[LDA] hcp Ag (P63/mmc, no. 194), ε_biax = -3% in the (0001) plane: N(E) within ~0.2 eV of E_F = 0.282 states/eV per atom, Fermi-surface average of v_F = 13.33 10⁵ m/s, average in-plane normal stress (+ tensile, − compressive) = -8.015 GPa
[PBE] Rb2Ge2H5Br (P4/mmm, no. 123) (remark: doubtful): N(E) within ~0.2 eV of E_F = 0.047 states/eV per atom
[LDA] NbC (Fm-3m, no. 225), cell parameters taken from VC: N(E) within ~0.2 eV of E_F = 0.286 states/eV per atom, Fermi-surface average of v_F = 9.559 10⁵ m/s
[r2SCAN] LiMg2 (P63/mmc, no. 194), uniaxial strain ε = -1% along [0001] (remark: doubtful): N(E) within ~0.2 eV of E_F = 0.362 states/eV per atom
[WC] SnGe (P63/mmc, no. 194): N(E) within ~0.2 eV of E_F = 0.512 states/eV per atom, Fermi-surface average of v_F = 9.823 10⁵ m/s
[PBEsol] FeB (Pnma, no. 62): N(E) within ~0.2 eV of E_F = 0.792 states/eV per atom, spin polarisation near the Fermi level = -76.73 %, max. atomic spin moment m_s = 1.164 μB; vs experiment: ordered moment = 1.1 μB (for Fe, 4 K, magnetisation)
[LDA] TiMo3N4 (P-3m1, no. 164), under biaxial strain of +2% in the (0001) plane, other dimensions fixed: N(E) within ~0.2 eV of E_F = 0.433 states/eV per atom, strain energy per atom = 18.27 meV atom⁻¹, average in-plane normal stress (+ tensile, − compressive) = 15.46 GPa
[PBEsol] ScTiCo4 (F-43m, no. 216), cell parameters taken from ScZrCo4: N(E) within ~0.2 eV of E_F = 1.311 states/eV per atom, spin polarisation near the Fermi level = -36.05 %, max. atomic spin moment m_s = 0.821 μB